AlSbNP (P3m1); PBE+D3(BJ); electronic density of states near the Fermi level (within about 0.2 eV): 0.169 states/eV per atom; mean Fermi speed: 5.403 10⁵ m/s
Ti$_3$HfCN$_3$ (R3m), +2% (0001) biaxial strain; LAK; electronic density of states near the Fermi level (within about 0.2 eV): 0.352 states/eV per atom
V2Se5 (I4/mmm); PBE; electronic density of states near the Fermi level (within about 0.2 eV): 0.744 states/eV per atom
Hf$_2$Zr$_3$N$_5$ (R$\bar{3}$m); PBEsol; electronic density of states near the Fermi level (within about 0.2 eV): 0.337 states/eV per atom
AuAl (Cmmm); PBEsol; electronic density of states near the Fermi level (within about 0.2 eV): 0.211 states/eV per atom; mean Fermi speed: 12.82 10⁵ m/s
AlNbAs$_2$Cl$_2$ (P2/m); rev-vdW-DF2; electronic density of states near the Fermi level (within about 0.2 eV): 0.500 states/eV per atom
rock-salt TiC (Fm-3m), +1.5% biaxial strain in the (001) plane; LAK; electronic density of states near the Fermi level (within about 0.2 eV): 0.122 states/eV per atom; strain energy E$_s$: 8.865 meV atom⁻¹; mean in-plane stress (negative in compression): 8.643 GPa
ZrVGe$_4$ (F222); PBEsol (remark: doubtful: the k-mesh, or the interpolation on it, may be too coarse); electronic density of states near the Fermi level (within about 0.2 eV): 0.402 states/eV per atom
LaMn$_2$Ge$_2$ (I4/mmm); WC; electronic density of states near the Fermi level (within about 0.2 eV): 0.683 states/eV per atom; spin polarization near E$_F$: -34.22 %; maximum spin magnetic moment on a single atom: 2.151 Bohr magnetons [observed: ordered moment = 3.13 μB (for Mn, roughly, the total of in-plane spiral and ferromagnetic components, at 28 K, by neutron diffraction, on a powder)]
HfZr$_2$CN$_2$ (I4mm), +0.8% (001) biaxial strain; PW91; electronic density of states near the Fermi level (within about 0.2 eV): 0.273 states/eV per atom; strain energy E$_s$: 3.070 meV atom⁻¹; mean in-plane stress (negative in compression): 4.593 GPa
Ba$_2$NbTiO$_6$ (P4/mmm), applied [100]–[001] shear of +2.25%; PBE; electronic density of states near the Fermi level (within about 0.2 eV): 0.221 states/eV per atom
TiNbSi$_2$ (Cmmm), -1.2% (001) biaxial strain; PBE; electronic density of states near the Fermi level (within about 0.2 eV): 0.543 states/eV per atom; strain energy E$_s$: 2.761 meV atom⁻¹; mean in-plane stress (negative in compression): -2.284 GPa
half-Heusler NiMnSb (F$\bar{4}$3m), under 15 GPa pressure; PBEsol; electronic density of states near the Fermi level (within about 0.2 eV): 0.290 states/eV per atom; mean Fermi speed: 7.118 10⁵ m/s; spin polarization near E$_F$: 49.74 %; maximum spin magnetic moment on a single atom: 3.487 Bohr magnetons; direction-averaged Drude plasma frequency: 5.606 eV; ρ$_{0λ}$ averaged over transport directions: 13.65 10⁻¹⁶ Ω m² [observed: NiMnSb (F-43m): plasma energy = 4.46 eV (film, 300 K, IR reflectance); NiMnSb (F-43m) at ambient pressure: ordered moment = 3.85 μB (for Mn, XMCD sum rules)]
Fe$_2$PdNi (P4/mmm), +3% biaxial strain in (001), no Poisson relaxation; PBEsol; electronic density of states near the Fermi level (within about 0.2 eV): 0.696 states/eV per atom; spin polarization near E$_F$: -54.84 %; maximum spin magnetic moment on a single atom: 2.821 Bohr magnetons; strain energy E$_s$: 28.15 meV atom⁻¹; mean in-plane stress (negative in compression): 11.64 GPa
PbSiGe2 (R3m), +0.8% uniaxial strain along [0001]; LAK; electronic density of states near the Fermi level (within about 0.2 eV): 0.115 states/eV per atom
HfVSe$_4$ (P2/m), -0.75% (100) biaxial strain; PBE+D3(BJ) (remark: doubtful: the average over energy may be far from the value at the Fermi level itself, and can even change the other way); electronic density of states near the Fermi level (within about 0.2 eV): 0.449 states/eV per atom; spin polarization near E$_F$: 66.95 %